Simulation summary

[DFT-LDA] rocksalt strontium sulfide: lattice constant a = 5.904 Å [observed: a = 6.02 Å]
[SCAN] ZrAu2 (I4/mmm): lattice constant a = 3.560 Å, lattice constant c = 8.704 Å [observed: a = 3.53 Å (MoSi2 type)]
[revPBE+D3] B2 ScRu (Pm-3m): lattice constant a = 3.152 Å [observed: a = 3.203 Å (experimental lattice constant quoted from earlier work)]
[DFT (r2SCAN)] monoclinic lithium zirconate (C2/c): lattice constant a = 5.364 Å, lattice constant b = 9.035 Å, lattice constant c = 5.391 Å, cell angle β = 111.92 degrees [observed: a = 5.427, b = 9.031, c = 5.423 Å (powder X-ray diffraction, on the paper's own axes)]
[LAK] Ag2Nb(S2)(P2S6) (Pnma): lattice constant a = 12.543 Å, lattice constant b = 27.046 Å, lattice constant c = 6.920 Å [observed: a = 12.219, b = 26.372, c = 6.752 Å (diffraction, on the paper's own axes)]
[B3LYP] rock-salt NaF (Fm-3m): lattice constant a = 4.645 Å [observed: a = 4.634 Å (villiaumite, rock salt, 298 K, X-ray diffraction)]
[rVV10] BaAl4Se7 (Pc): lattice constant a = 7.744 Å, lattice constant b = 6.609 Å, lattice constant c = 14.876 Å, cell angle β = 121.18 degrees
[RPBE] tetragonal potassium superoxide (I4/mmm): lattice constant a = 4.111 Å, lattice constant c = 7.040 Å [observed: a = 4.034, c = 6.699 Å (α)]
[BLYP] Co3Al2Si3O12 (Ia-3d): lattice constant a = 11.665 Å [observed: a = 11.459 Å (diffraction)]
[DFT (r2SCAN)] alpha-vanadium pentoxide: lattice constant a = 3.549 Å, lattice constant b = 11.578 Å, lattice constant c = 4.325 Å [observed: a = 11.51, c = 4.37 Å (single crystal, on the paper's own axes)]
[vdW-DF-cx] Ba5(BO3)3F (Pnma): lattice constant a = 7.570 Å, lattice constant b = 14.683 Å, lattice constant c = 10.268 Å [observed: a = 7.608, b = 14.83, c = 10.287 Å (orthorhombic, Sr5(BO3)3F type, Pnma setting, X-ray diffraction, on the paper's own axes)]
[rVV10] CdI2-type manganese(II) iodide: lattice constant a = 4.152 Å, lattice constant c = 6.750 Å [observed: a = 4.17, c = 6.83 Å (CdI2 type (C6))]
[DFT-LDA] indium antimonide: lattice constant a = 6.450 Å [observed: a = 6.479 Å (zincblende)]
[hybrid DFT (HSE06)] MgBr2 (P-3m1): lattice constant a = 3.853 Å, lattice constant c = 7.207 Å [observed: a = 3.83, c = 6.27 Å (CdI2 type (C6))]
[HSEsol] B2 YMg (Pm-3m): lattice constant a = 3.784 Å [observed: a = 3.79 Å (CsCl type, 298 K)]
[r2SCAN+rVV10] Cu3SbSe3 (Pnma): lattice constant a = 7.978 Å, lattice constant b = 10.572 Å, lattice constant c = 6.745 Å [observed: a = 7.981, b = 10.604, c = 6.834 Å (powder, X-ray diffraction, on the paper's own axes)]
[MS2] NaYbP2S6 (P-1): lattice constant a = 6.942 Å, lattice constant b = 7.104 Å, lattice constant c = 9.136 Å, cell angle α = 87.08 degrees, cell angle β = 88.29 degrees, cell angle γ = 88.42 degrees
[HSE06+D3] xenotime-type lutetium phosphate: lattice constant a = 6.768 Å, lattice constant c = 5.931 Å [observed: a = 6.792, c = 5.954 Å (diffraction)]
[BLYP] cubic RbBH4 (F-43m): lattice constant a = 7.166 Å
[r2SCAN-L] neodymium tetraboride (P4/mbm): lattice constant a = 7.236 Å, lattice constant c = 4.119 Å [observed: a = 7.219, c = 4.102 Å (tetragonal)]
[r2SCANh] 7M-calcium pyrotantalate: lattice constant a = 12.697 Å, lattice constant b = 7.367 Å, lattice constant c = 42.424 Å, cell angle β = 95.71 degrees
[optB86b-vdW] gadolinium gallium garnet (Gd3Ga5O12): lattice constant a = 12.426 Å [observed: a = 12.386 Å (garnet, bulk)]
[SCAN] Pt2Al3 (P-3m1): lattice constant a = 4.188 Å, lattice constant c = 5.148 Å [observed: a = 4.207, c = 5.173 Å (Ni2Al3 type, powder XRD with LaB6 standard)]
[DFT (r2SCAN)] CsCl-type ZrRu: lattice constant a = 3.260 Å [observed: a = 3.25 Å (CsCl type)]